WTe2 in R3m, rhombohedral by optB88-vdW → mean atomic volume 27.4 Å3/atom
K2AuInI6 in P4/mmm, at 2 GPa by PBE → a-axis lattice constant 5.781 Å, lattice constant c 11.63 Å, D_calc 4.920 g cm⁻³, average nearest-neighbor distance 3.083 Å, shortest Au nearest-neighbour distance 2.890 Å, first-shell Au bond distance (max.) 2.936 Å
CdSiNCl in P3m1, trigonal by LDA → mean density of states in a window of roughly ±0.2 eV centred on E_F 0.288 states/eV per atom
rock-salt ScN in Fm-3m, cubic by MS2 → mean atomic volume 11.4 Å3/atom; vs experimental value: volume 11.46 Å³/atom (diffraction)
MgGePBi in R3m by PBE → a-axis lattice constant 3.617 Å, lattice constant c 27.97 Å, D_calc 5.297 g cm⁻³, average nearest-neighbor distance 2.610 Å, shortest Mg nearest-neighbour distance 2.531 Å, first-shell Mg bond distance (max.) 2.531 Å
Ba2ZnTeO6 in Fm-3m, cubic, +2% biaxial (001) strain at constant perpendicular cell length by BLYP (remark: doubtful) → direction-averaged hole mass m_h (harmonic mean) 1.292 m_0
MoTaTe4 in P-6m2, hexagonal, P = 3 GPa by vdW-DF-C09 → mean density of states in a window of roughly ±0.2 eV centred on E_F 0.558 states/eV per atom
GaYN2 in Cm, monoclinic by PBE → average electron effective mass 0.21 m_0
ordered CdSe0.2Te0.8 in R3m, rhombohedral by PBE → C13 24.64 GPa, C33 62.19 GPa, C44 11.64 GPa
ordered Ta0.5Nb0.5Al3 in C2/m, monoclinic, +1.6% uniaxial strain parallel to [001] by r2SCAN → a-axis lattice constant 14.30 Å, lattice constant b 3.821 Å, lattice constant c 9.505 Å, D_calc 5.711 g cm⁻³, average nearest-neighbor distance 2.706 Å, shortest Ta nearest-neighbour distance 2.711 Å
Au4In7Sb in Amm2, orthorhombic, uniaxial ε_[010] = +3%, ε_⊥ = 0 by PBEsol → strain energy per atom 6.545 meV/atom, applied uniaxial stress (σ > 0 for tension) 2.850 GPa
SiWO5 in Pm, monoclinic, biaxially strained by +1.5% in the (001) plane by rev-vdW-DF2 → strain energy per atom 1.928 meV/atom, mean in-plane stress σ_∥ (positive = tensile) 1.596 GPa
Li3Ag3NAs in P3m1, trigonal by PBEsol → mean atomic volume 14.6 Å3/atom
L11 PtCu in R-3m, +1% biaxial strain in the (0001) plane by BLYP → mean atomic volume 15.1 Å3/atom
PbZrO3 in Pnma, orthorhombic by MACE-MPA-0 (machine-learned potential) (remark: doubtful) → mean atomic volume 14.6 Å3/atom; vs experimental value: PbZrO3 (Pbam): volume 14.27 Å³/atom (100 K, diffraction)
CSiO4 in I-4, tetragonal by r2SCAN (remark: doubtful: it includes the strain energy of another functional's geometry) → formation enthalpy -1.99 eV per atom
GeSe, atomically thin sheet, ε_biax = +1% in plane by PBE → computed E_gap 1.00 eV
LaMn2Li3 in P6/mmm, hexagonal, -2.4% uniaxial strain parallel to [1-100] by PW91 → total magnetic moment per atom 0.00 μB per atom
ordered AlAs0.25Sb0.75 in P-4m2, tetragonal, lattice fixed to that of Ga4AsSb3 by PBE → average electron effective mass 0.12 m_0
zinc-blende ZnS in F-43m, cubic, -2.4% uniaxial strain parallel to [110] by PBEsol → computed direct gap E_g,dir 1.808 eV; vs experimental value: unstrained ZnS (sphalerite, F-43m): band gap 3.6 eV
ZnIn2Se4 in Fd-3m, cubic by PBEsol → formation enthalpy -0.53 eV per atom
ordered GaSe0.75S0.25 in P3m1, trigonal, biaxially strained by -2% in the (0001) plane by PBE+D3(BJ) → mean atomic volume 23.1 Å3/atom
RuNiAl2 in P4/mmm, tetragonal by LDA → lowest zone-center optical phonon frequency (negative if imaginary) 168.6 cm^-1
LiMnPO4 in Pnma, orthorhombic by PBEsol (remark: not the ground state) → a-axis lattice constant 10.39 Å, lattice constant b 6.078 Å, lattice constant c 4.719 Å, D_calc 3.497 g cm⁻³, average nearest-neighbor distance 1.708 Å; vs experimental value: a = 10.456 Å (olivine, powder XRD, on the paper's own axes), density 3.5 g/cm³ (lithiophilite)